Computed values

Within DFT (PBEsol), PbAs2O6 [P-31m] is found to have an energy of formation of -1.4 eV/atom.
Within DFT (PBE), BeCu₂ [#227] is found to have a theoretical band gap of 0.0 eV.
cubic aluminium nitride [#216] was studied in HSE06 hybrid DFT, where its theoretical band gap equals 4.6 eV. In experiments on it, the band gap is 5.34 eV (zincblende).
Within vdW-DF-cx, AlB₅N₄As₂ [#156] is found to have a density of states within about 0.4 eV of the Fermi level of 0.288 states/eV per atom.
wurtzite BeO [P63mc] (+1% biaxial strain in the (0001) plane) was studied in DFT (PBEsol), where its volume equals 7 Å³/atom. When unstrained BeO (P63mc) is measured, the volume is 6.90 Å³/atom (diffraction).
Within r2SCAN meta-GGA, K3MoF6 [Fm-3m] is found to have a largest spin moment on one atom of 2.565 μB.
Within r2SCAN meta-GGA, MnS2 [Pa-3] (spins ferromagnetic) is found to have a net moment of 0.3 μB/atom.
PtCu₅ [#123] was studied in DFT (PBEsol), where its density equals 11.86 g/cm³, its mean distance to the nearest neighbour equals 2.492 Å, its lattice constant a equals 2.715 Å and its mean distance from the Pt site to its 12 nearest neighbours equals 2.644 Å.
Al3PAs2 [P3m1] was studied in rSCAN, where its hole mass (harmonic mean over directions) equals 0.298 m_e.
Within DFT (PBEsol), TiWO₅ [#38] (+6.75% shear strain between [100] and [010]) is found to have a density of states within about 0.2 eV of the Fermi level of 0.089 states/eV per atom, an energy relative to the unstrained cell of 11.94 meV/atom and a shear stress of 4.376 GPa.
α-germanium(II) telluride (-1.5% biaxial strain in the (11-20) plane, other dimensions held) was studied in DFT (PBEsol), where its lowest optical phonon at the zone centre (negative if imaginary) equals 68.53 cm⁻¹.
Ca₆SiGeN₂ [#225] was studied in r2SCAN meta-GGA, where its density of states within about 0.2 eV of the Fermi level equals 0.768 states/eV per atom, its shear modulus (Hill average) equals 41.70 GPa, its Young's modulus (Hill average) equals 102.1 GPa, its elastic constant C11 equals 109.6 GPa, its elastic constant C12 equals 37.56 GPa and its elastic constant C44 equals 45.99 GPa.